formula	symmetry	system	method	remark	result	measured
Mg5Ge	R32	neutral Mg vacancy (next to 2 Ge and 10 Mg), 24-atom cell	DFT (PBE)	-	density of states within about 0.4 eV of the Fermi energy 0.443 states/eV per atom	-
HfTi3Si2Ge2	Fmmm	-	DFT (PBE)	-	V/N 16.3 A^3/atom	-
trigonal Sn₂SiGe₃	P3m1, No. 156	indium at the tin position (In_{Sn}) (next to 3 Ge and 1 Si), 1 of 8 replaced	rev-vdW-DF2	doubtful: it includes the strain energy of another functional's geometry	energy of substitution 0.33 eV	-
(112̄0)-oriented trigonal ordered Mg₀.₂₅Zn₀.₇₅S₀.₅Se₀.₅ surface	P3m1, No. 156	thickness t = 10.0 Å	HSE06@PBE	-	CBM depth below vacuum 3.42 eV	-
(112̄0)-oriented rhombohedral NaNCO surface	R3m, No. 160	thickness t = 5.2 Å	DFT-LDA	-	surface energy γ 0.31 J/m^2	-
Pd	-	neutral nitrogen in an interstitial position (Nᵢ), 27-atom supercell, referenced to the pure elements	r2SCAN meta-GGA	-	defect formation enthalpy ΔH_f 1.33 eV	-
trigonal ZnSiN₂	P3m1, No. 156	neutral vacancy on the silicon sublattice (V_{Si}), 36 atoms per supercell	DFT (PBEsol)	-	maximum host-atom displacement Δr_max 1.346 Å	-
Ga3Al2Sb5	Cm	neutral Sb vacancy (site 3 of 5), 30-atom cell, from the pure elements	vdW-DF-cx	doubtful: it includes the strain energy of another functional's geometry	defect formation enthalpy ΔH_f 2.87 eV	-
rhombohedral ordered PdTe₁.₇₅S₀.₂₅	R3, No. 146	-	DFT (PBEsol)	doubtful: it includes the strain energy of another functional's geometry	energy of mixing ΔE_mix (reference states: PdTe₂ and PdS₂, both in space group Pa3̄) 33.19 meV/atom	-
rhombohedral GeBiSbTe₄	R3m, No. 160	2D sheet, 1 layer thick	PET-MAD-S 1.6 (machine-learned potential)	doubtful: it includes the strain energy of another functional's geometry	enthalpy of formation -0.13 eV atom⁻¹	-
rhombohedral Zn₃S₂Se	R3, No. 146	indium at the zinc position (In_{Zn}) (site 2 of 4), 1 of 12 replaced	RPBE	doubtful: the moment doesn't fit the electron count, so bands are partly filled on this k-mesh	total magnetization of the cell 0.778 Bohr magnetons; largest on-site spin moment 0.157 Bohr magnetons	-
orthorhombic ordered Sc₀.₅Al₀.₅N	Pmn2₁, No. 31	-	r2SCAN meta-GGA	-	computed largest energy gap near the Fermi level 2.854 eV; computed highest occupied to lowest unoccupied eigenvalue gap 2.854 eV	-
tetragonal BaTeO₄	I4₁/a, No. 88	-	DFT (PBEsol)	doubtful	orientationally averaged effective hole mass (harmonic average) 6.512 m0	-
MgO	Fm-3m	(001) surface, 12.6 Å film	DFT (PBEsol)	-	surface energy γ 1.02 J/m^2	surface energy = 1.2 J/m² ((001) face, extrapolated to 0 K, cleavage or contact angle)
(001)-oriented MnP-type NiSi surface	Pnma, No. 62	thickness t = 5.6 Å	DFT (PBEsol)	-	vacuum work function 4.41 eV	NiSi (Pnma): work function = 4.82 eV
CaSi2	-	(11-20) film, about 12 Å thick	DFT (PBEsol)	-	density of states within about 0.2 eV of the Fermi energy 0.220 states/eV per atom	-
SnGe2Si3C6	P-62m	-	r²SCAN+rVV10	-	electron band mass 0.43 m0	-
(010)-oriented monoclinic AgS surface	C2/c, No. 15	thickness t = 8.5 Å	DFT (PBEsol)	-	mean nearest-neighbour distance 2.470 Å; separation of the film's two opposite outermost atomic planes 5.556 Å; shortest interatomic contact 2.458 Å	-
rhombohedral GeSe	R3m	sheet, 1 layer	DFT-LDA	doubtful	CBM depth below vacuum 3.76 eV	GeSe (Pnma): electron affinity = 4.27 eV (ionisation energy less the band gap)
(010)-oriented monoclinic ordered Hf₀.₅Zr₀.₅O₂ surface	P2₁/m, No. 11	thickness t = 7.1 Å	LAK	-	computed energy gap 4.08 eV	-
Sc2Al3InN6	Cm	-	DFT (PBE)	-	energy of mixing ΔE_mix (reference states: Sc₅InN₆ and Al₅InN₆, both in space group C2/m) 83.97 meV/atom	-
Zr3MoC4	R-3m	B substituting for C (next to 3 Mo and 3 Zr), 25% B	DFT-LDA	-	density of states within about 0.4 eV of the Fermi energy 0.264 states/eV per atom	-
3R-WS₂	-	2D sheet, 1 layer thick	DFT-LDA	-	CBM depth below vacuum 4.01 eV	-
tetragonal FeSbO₄	I4₁md, No. 109	-	DFT (PBE)	-	net magnetization 0.50 μB/atom	-